Calculated properties

formula, space group, system, theory, remark, result, measured
Ge2SnSiO8, P1, "-2.25% biaxial strain in the (001) plane, other dimensions held", MACE-MPA-0 (machine-learned potential), -, E_strained − E_unstrained 3.596 meV per atom; mean in-plane stress σ∥ (positive = tensile) -1.433 GPa, -
tausonite (STO), -, -1.2% [111] uniaxial strain, PET-OMat-S (machine-learned potential), -, average volume per atom 12.2 A^3/atom, unstrained SrTiO3 (Pm-3m): volume = 11.85 Å³/atom (diffraction)
Cd6Se5Te, Cm, +2.25% biaxial (010) strain at constant perpendicular cell length, Stillinger-Weber (force field), -, E_strained − E_unstrained 10.78 meV per atom; mean in-plane stress σ∥ (positive = tensile) 2.577 GPa, -
silicon, C2/m, +1.2% [100] uniaxial strain, GFN1-xTB (tight binding), doubtful, average electron effective mass 0.39 mₑ, unstrained Si (phase not stated): electron mass = 0.19 m_e (lowest value of the anisotropic mass)